We ran DFT-HSE06 on FeNiF6 in R-3 (at a pressure of 4 GPa) (remark: doubtful: the run may have ended in a false, metastable or unconverged electronic or spin state) and found that its maximum atom-resolved spin moment is 4.175 μ_B. When Al5P2As3 in I-4m2 is calculated with mBJ, the calculated band-gap energy is 2.17 eV. When Kr in Fm-3m (at a pressure of 4 GPa) is calculated with DD-RSH-CAM, the calculated band-gap energy is 11.78 eV. Experiment gives Kr (solid) at ambient pressure a band gap of 11.6 eV (direct). We ran MACE-MPA-0 (machine-learned potential) on Al3GaN4 in P3m1 and found that its enthalpy of formation is -1.23 eV per atom. When hexagonal NbB2 is calculated with CHGNet 0.3.0 (machine-learned potential), the elastic constant C44 is 70.30 GPa, the Voigt-Reuss-Hill Poisson ratio ν_VRH is 0.417, the aggregate compressional wave velocity V_P is 7.273 km s⁻¹, the speed of sound (shear waves, polycrystal) is 2.739 km s⁻¹ and the Debye temperature derived from elastic moduli is 438.1 K. Measurements on NbB2 (P6/mmm) find a Debye temperature of 846 K (polycrystal, calorimetric, low-temperature specific heat). When Al2Sc3Ga2N7 in I4mm is calculated with MACE-MPA-0 (machine-learned potential), the average volume per atom is 10.3 Å³ per atom. When ZrTi3Co2Si2 in Pm (with the lattice vectors of ZrTi3Co2Ge2) is calculated with DFT-PBEsol, the reflectivity at 589 nm is 57.18 %, the refractive index n (λ = 589 nm) is 3.361, the extinction coefficient κ (λ = 589 nm) is 3.518, the refractive index n (λ = 193 nm) is 1.618 and the extinction coefficient κ (λ = 193 nm) is 2.077. We ran HSE12 on BeMg2Te2Se in Cm and found that its calculated minimum direct energy gap is 2.693 eV. We ran r2SCAN+D4 on As4Se5 in P2_1/m and found that its calculated minimum direct energy gap is 1.744 eV. We ran MACE-MPA-0 (machine-learned potential) on Al5B2P5As2 in Imm2 and found that its average volume per atom is 18.8 Å³ per atom. We ran PET-OMat-S+D3(BJ) (machine-learned potential) on ZrGeO4 in I4_1/amd and found that its polycrystalline shear modulus in the Voigt-Reuss-Hill approximation is 81.71 GPa, its aggregate Young's modulus Y (VRH) is 215.5 GPa, its elastic constant C11 is 345.2 GPa, its elastic constant C12 is 79.04 GPa, its elastic constant C13 is 135.8 GPa and its elastic constant C33 is 409.8 GPa. We ran DFT (LDA) on BaZrN2 in R-3m and found that its average volume per atom is 15.3 Å³ per atom.